* AgZr2 [I4/mmm]: LDA (remark: without LO-TO splitting) highest zone-center phonon frequency 204 cm-1
* VMoN2 [#164], +1.5% biaxial strain in the (0001) plane: PBEsol (remark: without LO-TO splitting) highest zone-center phonon frequency 626 cm-1
* glaserite-type K3NaSe2O8, -1.5% uniaxial strain along [1-100]: PBEsol (remark: without LO-TO splitting) highest zone-center phonon frequency 904 cm-1
* Ca6PSbCl6 [#123]: PBEsol (remark: without LO-TO splitting) highest zone-center phonon frequency 323 cm-1
* ZnHfP2 [#160], at 4 GPa: PET-MAD-S 1.6 (machine-learned potential) (remark: without LO-TO splitting) highest zone-center phonon frequency 380 cm-1
* TaSbO5 [I4mm]: PET-MAD-S 1.6 (machine-learned potential) (remark: without LO-TO splitting) highest zone-center phonon frequency 999 cm-1
* TaN [#186]: PET-OMAD-S (machine-learned potential) (remark: without LO-TO splitting) highest zone-center phonon frequency 625 cm-1
* AgCuCl2 [#166]: PBEsol (remark: without LO-TO splitting) highest zone-center phonon frequency 218 cm-1
* Al2PAs [Pmn21]: PBEsol (remark: without LO-TO splitting) highest zone-center phonon frequency 426 cm-1
* B2Se3 [#167]: rev-vdW-DF2 (remark: without LO-TO splitting) highest zone-center phonon frequency 741 cm-1
* LiSbF6 [R-3]: PBEsol (remark: without LO-TO splitting) highest zone-center phonon frequency 636 cm-1
* LiMgBi [#129]: optB88-vdW (remark: without LO-TO splitting) highest zone-center phonon frequency 341 cm-1
* BeLa2P2Te [#187]: PBE (remark: without LO-TO splitting) highest zone-center phonon frequency 890 cm-1
* SiGe [#164], +3% biaxial strain in the (0001) plane: Tersoff (force field) (remark: without LO-TO splitting) highest zone-center phonon frequency 465 cm-1; vs expt.: Si0.5Ge0.5 (diamond-type random alloy, Fd-3m): highest zone-centre phonon = 490 cm⁻¹ (film, 300 K, Raman scattering)
* BN [Fmm2], +1.5% biaxial strain in the (010) plane: LDA (remark: without LO-TO splitting) highest zone-center phonon frequency 1308 cm-1; vs expt.: unstrained BN (hexagonal, AA' stacking, P63/mmc): highest zone-centre phonon = 1366 cm⁻¹ (Raman spectroscopy)
* cubic BaTiO3 [#221]: PBEsol (remark: without LO-TO splitting) highest zone-center phonon frequency 464 cm-1; vs expt.: BaTiO3 (P4mm): highest zone-centre phonon = 515 cm⁻¹ (single crystal, Raman)
* InBr [#63], +1% uniaxial strain along [100]: LDA (remark: without LO-TO splitting) highest zone-center phonon frequency 111 cm-1
* delafossite AgAlO2 [#166], -3.6% uniaxial strain along [0001]: PBE (remark: without LO-TO splitting) highest zone-center phonon frequency 727 cm-1; vs expt.: unstrained AgAlO2 (3-layer polytype, R-3m): highest zone-centre phonon = 711 cm⁻¹ (powder, Raman)
* GaYSb2 [#156]: PBE (remark: without LO-TO splitting) highest zone-center phonon frequency 185 cm-1
* CsCl-type NiAl, +3.6% uniaxial strain along [001]: EAM (force field) (remark: without LO-TO splitting) highest zone-center phonon frequency 329 cm-1
* Cd5ZnS5Se [#3]: SevenNet-l3i5 (machine-learned potential) (remark: without LO-TO splitting) highest zone-center phonon frequency 276 cm-1
* BaB6 [#221], -3.6% biaxial strain in the (110) plane: PBEsol (remark: doubtful; without LO-TO splitting) highest zone-center phonon frequency 1245 cm-1
* CSiO4 [#216]: SevenNet-0+D3(BJ) (machine-learned potential) (remark: without LO-TO splitting) highest zone-center phonon frequency 1289 cm-1
* HfSi2C3 [#186]: PBEsol (remark: without LO-TO splitting) highest zone-center phonon frequency 869 cm-1
* GaAlAsSb [#156], +1.8% shear strain between [1-100] and [0001]: PET-OMAD-S (machine-learned potential) (remark: without LO-TO splitting) highest zone-center phonon frequency 343 cm-1
* ZnAg3 [#221]: PBE (remark: without LO-TO splitting) highest zone-center phonon frequency 160 cm-1
* LaAlInN3 [#156], on the lattice of YAlInN3: PET-MAD-S 1.6 (machine-learned potential) (remark: without LO-TO splitting) highest zone-center phonon frequency 661 cm-1
* TiAl2 [Cmmm], -1.2% uniaxial strain along [100]: PBE (remark: without LO-TO splitting) highest zone-center phonon frequency 352 cm-1
* HfZrN2 [P4/mmm]: SevenNet-0 (machine-learned potential) (remark: without LO-TO splitting) highest zone-center phonon frequency 370 cm-1
* gamma-TiH [P42/mmc], +3% biaxial strain in the (001) plane: PET-OMAD-S (machine-learned potential) (remark: without LO-TO splitting) highest zone-center phonon frequency 1410 cm-1
* HfTiN [#6]: PET-OMat-S (machine-learned potential) (remark: without LO-TO splitting) highest zone-center phonon frequency 575 cm-1
* BaTi2HfO6 [#123]: MACE-MPA-0 (machine-learned potential) (remark: without LO-TO splitting) highest zone-center phonon frequency 777 cm-1